| crystal | symmetry | system | functional | cell volume per atom [A^3/atom] | measured |
|---|---|---|---|---|---|
| Y<sub>2</sub>InGaO<sub>6</sub> | P-6m2, no. 187 | P = 1.5 GPa | DFT-LDA | 13 | - |
| WMoSe<sub>4</sub> | P-6m2, no. 187 | - | rev-vdW-DF2 | 21 | - |
| Na<sub>2</sub>Zn<sub>2</sub>O<sub>3</sub> | P4<sub>3</sub>2<sub>1</sub>2, no. 96 | (100) biaxial strain, ε = +2% | r2SCAN meta-GGA | 13 | unstrained Na2Zn2O3 (P21/c): volume = 12.91 Å³/atom (diffraction) |
| Hf<sub>2</sub>Ni<sub>2</sub>Sn | P4/mbm, no. 127 | uniaxially strained by +1% along [001] | SevenNet-0 (machine-learned potential) | 17 | - |
| Sc<sub>2</sub>O<sub>3</sub> | R-3c, no. 167 | - | MACE-MPA-0 (machine-learned potential) | 12 | Sc2O3 (Ia-3): volume = 11.92 Å³/atom (diffraction) |
| WNbCN | Pm, no. 6 | - | r2SCAN meta-GGA | 12 | - |
| CuPt | P4/mmm, no. 123 | P = 6 GPa | vdW-DF2 | 15 | - |
| GeSiN<sub>2</sub>O | Cc, no. 9 | - | GGA-PBEsol | 13 | - |
| SnGeSi<sub>2</sub>O<sub>8</sub> | Pm, no. 6 | (001) biaxial strain, ε = -1% | rigid-ion Morse (force field) | 9 | - |
| In<sub>2</sub>PSb | P3m1, no. 156 | P = 4 GPa | DFT-LDA | 27 | - |
| Ti<sub>3</sub>MoSi<sub>4</sub> | Pmmm, no. 47 | - | TPSS | 14 | - |
| Ga<sub>5</sub>ScN<sub>6</sub> | P3m1, no. 156 | - | PET-OMAD-S+D3(BJ) (machine-learned potential) | 12 | - |
| Ba2ZrPbO6 | Fm-3m | - | r2SCAN meta-GGA | 15 | - |
| Ba<sub>3</sub>ScVO<sub>6</sub> | C2/c, no. 15 | - | PBE+U | 16 | - |
| CoCu2Al | Immm | +0.75% biaxial strain in the (001) plane | PET-OMat-S (machine-learned potential) | 12 | - |
| TaNbMo<sub>2</sub>Al<sub>12</sub> | Pmmm, no. 47 | - | PET-OMat-S (machine-learned potential) | 16 | - |